We ran HSE06 on Ba$_3$SrTaNbO$_9$ (P3m1) (biaxially strained by +1% in the (0001) plane) and found that its lattice parameter a is 5.997 Å, its c lattice constant is 7.579 Å, its ρ$_{calc}$ is 6.453 g/cm³, its average nearest-neighbor distance ⟨d$_{NN}$⟩ is 2.167 Å, its shortest Ba–neighbor distance in the first coordination shell is 2.841 Å and its longest Ba bond length in the first coordination shell is 3.001 Å.
We ran r2SCAN+D3(BJ) on C6H14N4O4Te2 (P-1) (at 2 GPa) and found that its lattice parameter a is 5.630 Å, its b-axis length is 7.213 Å, its c lattice constant is 8.527 Å, its ρ$_{calc}$ is 2.569 g/cm³, its average nearest-neighbor distance ⟨d$_{NN}$⟩ is 1.172 Å and its shortest O–neighbor distance in the first coordination shell is 1.213 Å.
In experiments on C3H5Cl5NNb (Pna21), a = 13.627, b = 10.111, c = 7.926 Å (293 K, diffraction structure refinement, on the paper's own axes). We ran r2SCAN+D3(BJ) on C$_3$H$_5$Cl$_5$NNb (Pna2$_1$) and found that its lattice parameter a is 13.38 Å, its b-axis length is 9.779 Å, its c lattice constant is 7.868 Å, its ρ$_{calc}$ is 2.099 g/cm³ and its average nearest-neighbor distance ⟨d$_{NN}$⟩ is 1.588 Å.
When NiPd$_2$Fe (P4/mmm) is calculated with PBEsol, the lattice parameter a is 3.776 Å, the c lattice constant is 3.630 Å, the ρ$_{calc}$ is 10.51 g/cm³, the average nearest-neighbor distance ⟨d$_{NN}$⟩ is 2.619 Å, the shortest Fe–neighbor distance in the first coordination shell is 2.619 Å and the longest Fe bond length in the first coordination shell is 2.670 Å.
We ran r2SCAN on AuNiSn (P-62m) (biaxially strained by +1.6% in the (11-20) plane) and found that its lattice parameter a is 7.440 Å, its c lattice constant is 3.254 Å, its ρ$_{calc}$ is 12.21 g/cm³, its average nearest-neighbor distance ⟨d$_{NN}$⟩ is 2.648 Å, its shortest Sn–neighbor distance in the first coordination shell is 2.590 Å and its longest Sn bond length in the first coordination shell is 3.254 Å.
We ran r2SCAN on Ba$_2$SiGeTe$_6$ (P1) and found that its lattice parameter a is 5.772 Å, its b-axis length is 8.147 Å, its c lattice constant is 8.294 Å, its ρ$_{calc}$ is 4.973 g/cm³ and its average nearest-neighbor distance ⟨d$_{NN}$⟩ is 2.736 Å.
When Cd$_3$Zn$_4$SSe$_6$ (Cm) (uniaxially strained by +1.5% along [010]) is calculated with HSE06, the lattice parameter a is 13.72 Å, the b-axis length is 4.175 Å, the c lattice constant is 12.33 Å, the ρ$_{calc}$ is 5.217 g/cm³, the average nearest-neighbor distance ⟨d$_{NN}$⟩ is 2.488 Å and the shortest Se–neighbor distance in the first coordination shell is 2.456 Å.
We ran r2SCAN on Sn$_6$SSe$_4$Te (Cm) (at 4.5 GPa) and found that its lattice parameter a is 21.77 Å, its b-axis length is 4.178 Å, its c lattice constant is 7.179 Å, its ρ$_{calc}$ is 6.414 g/cm³, its average nearest-neighbor distance ⟨d$_{NN}$⟩ is 2.910 Å and its mean bond length between the Sn site and its 6 nearest neighbours is 2.951 Å.